{"compound": "trigonal calcium cadmium phosphide CaCd2P2", "space_group": "P-3m1", "method": "HSE06", "calculated direct gap Eg^dir [eV]": 1.65, "experiment": "band gap 1.58 eV (powder, photoluminescence)"}